Computed values

According to DFT (PBE), In₂CO [P4/mmm, tetragonal] (-1% biaxial strain in the (001) plane) (remark: doubtful) has an electronic density of states near the Fermi level (within about 0.2 eV) of 0.157 states/eV per atom. At the RPBE level, cubic perovskite GeTiO₃ (remark: doubtful) shows a me* of 0.28 m₀. According to DFT-LDA, Sn₂GeSiO₈ [C2/m, monoclinic] has a harmonic mean of the directional hole effective masses of 1.325 m₀. At the DFT (PBE) level, Sr2RuNbO6 [I4/m] (-1.5% biaxial strain in the (001) plane, other dimensions held) shows an electronic density of states near the Fermi level (within about 0.2 eV) of 0.328 states/eV per atom, a spin polarisation of the electronic states near the Fermi level of -85.25 %, a largest local magnetic moment (spin contribution) of 0.765 μ_B, an energy relative to the unstrained structure of 7.646 meV/atom and an average in-plane stress (tensile positive) of -6.165 GPa. According to DFT (PBE), VFeNiSi [I-4m2] (at 12 GPa) has a total magnetic moment per atom of 0.00 μB/atom. According to PET-OMat-S (machine-learned potential), SnSi₇ [R3, rhombohedral] (at 6 GPa) (remark: without LO-TO splitting) has a highest optical phonon frequency at Γ of 501 1/cm. At the rSCAN level, LaRhPb₃ [I4mm, tetragonal] shows an electronic density of states near the Fermi level (within about 0.2 eV) of 0.348 states/eV per atom. At the optB88-vdW level, Ni₂PdSn [Fm3̄m, cubic] shows a formation enthalpy of -0.15 eV/atom. According to MACE-MPA-0 (machine-learned potential), InGaPAs [P3m1, trigonal] (-1.6% biaxial strain in the (0001) plane) (remark: without LO-TO splitting) has a highest optical phonon frequency at Γ of 303 1/cm. According to B3LYP, Ba₂SrTi₃O₉ [Pm, monoclinic] has a calculated VBM–CBM gap of 3.86 eV. In the lab, MgAl2O4 (Fd-3m) shows a volume of 9.45 Å³/atom (diffraction). According to DFT (PBEsol), magnesium aluminate spinel has a volume per atom of 9.5 Å³ per atom. At the DFT-LDA level, monoclinic cobalt metagermanate (no spin) (remark: doubtful: it includes the strain energy of another functional's geometry) shows a ΔE vs. the FM-initialized calculation of 42.45 meV per Co atom. According to r2SCAN meta-GGA, PbSrZr₂O₆ [Cmmm, orthorhombic] (remark: doubtful) has a me* of 0.64 m₀. According to DFT (PBEsol), Nb₂CN [R3̄m, rhombohedral] (-1.5% biaxial strain in the (10-10) plane) has an electronic density of states near the Fermi level (within about 0.2 eV) of 0.318 states/eV per atom, a mean magnitude of the group velocity on the Fermi surface of 7.314 10⁵ m/s, an energy relative to the unstrained structure of 9.501 meV/atom and an average in-plane stress (tensile positive) of -9.370 GPa. According to r2SCAN meta-GGA, ThGeSe [I4/mmm] has a calculated VBM–CBM gap of 0.00 eV. According to rigid-ion Morse (force field), ZnSiO₃ (zinc metasilicate) [Imm2, orthorhombic] (-2.4% biaxial strain in the (100) plane) has an energy relative to the unstrained structure of 12.89 meV/atom and an average in-plane stress (tensile positive) of -9.904 GPa. At the MACE-MPA-0+D3(BJ) (machine-learned potential) level, Sr₃HfTi₂O₉ [P4/mmm, tetragonal] shows a lowest zone-center optical phonon frequency (negative if imaginary) of -167.7 1/cm. According to PET-OMat-S (machine-learned potential), YAu₂ [I4/mmm, tetragonal] has a volume per atom of 21.2 Å³ per atom. At the PBE0@PBE level, Na₂HCl [R3̄m, rhombohedral] shows a calculated minimum direct band gap of 5.910 eV. According to HSE06 hybrid DFT, GaAlPSb [R3m, rhombohedral] has a calculated minimum direct band gap of 1.093 eV. At the rVV10 level, CrBr₂ (chromium(II) bromide) [C2/m, monoclinic] (at 6 GPa) (remark: not the ground state) shows a volume per atom of 22.7 Å³ per atom. According to DFT (PBEsol), PdNi₇Si₈ [Cm, monoclinic] (-2% biaxial strain in the (001) plane) has an electronic density of states near the Fermi level (within about 0.4 eV) of 0.293 states/eV per atom, an energy relative to the unstrained structure of 9.522 meV/atom and an average in-plane stress (tensile positive) of -6.214 GPa. At the DFT (PBEsol) level, GaPN₂O [Cm, monoclinic] (-3% biaxial strain in the (001) plane) shows a cell length a of 5.183 Å, a unit-cell parameter b of 8.529 Å, a cell length c of 5.094 Å, a mass density of 4.270 g/cm3, an average nearest-neighbor distance ⟨dNN⟩ of 1.645 Å and a shortest P–neighbor distance in the first coordination shell of 1.564 Å. At the r2SCAN meta-GGA level, TaRuCoNi [F4̄3m, cubic] shows an electronic density of states near the Fermi level (within about 0.2 eV) of 0.941 states/eV per atom, a mean magnitude of the group velocity on the Fermi surface of 1.985 10⁵ m/s, a spin polarisation of the electronic states near the Fermi level of -52.05 % and a largest local magnetic moment (spin contribution) of 1.995 μ_B. According to r2SCAN+D4, Ga₃AlO₆ [R3, rhombohedral] (+0.8% biaxial strain in the (0001) plane) has a volume per atom of 9.4 Å³ per atom. At the DFT (PBE) level, Pb₂NbWO₆ [P4/mmm, tetragonal] (at 8 GPa) shows a calculated VBM–CBM gap of 0.00 eV. Measurements on unstrained AlN (P63mc) find a band gap of 6.28 eV. At the DFT (PBE) level, w-aluminum nitride (-1.5% uniaxial strain along [11-20]) shows a calculated VBM–CBM gap of 4.10 eV. According to DFT (PBE), Sc2O3 [R3m] (+2.4% uniaxial strain along [11-20]) has a harmonic mean of the directional hole effective masses of 0.972 m₀, an energy relative to the unstrained structure of 2.697 meV/atom and a tension-positive uniaxial stress of 2.904 GPa. At the r2SCAN meta-GGA level, Ru₆MoSi₆ [P6/mmm, hexagonal] shows a calculated VBM–CBM gap of 0.00 eV. According to DFT (PBEsol), Sc2ZnPb [P4/mmm] has a lowest zone-center optical phonon frequency (negative if imaginary) of 86.25 1/cm. At the r2SCAN meta-GGA level, an atomically thin sheet of AlSe (aluminum monoselenide) (+0.75% uniaxial strain along a shortest lattice vector) shows a me* of 0.34 m₀. According to DFT (PBEsol), WMo₆CrN₈ [Pm, monoclinic] (+2% biaxial strain in the (001) plane) has an electronic density of states near the Fermi level (within about 0.4 eV) of 0.474 states/eV per atom.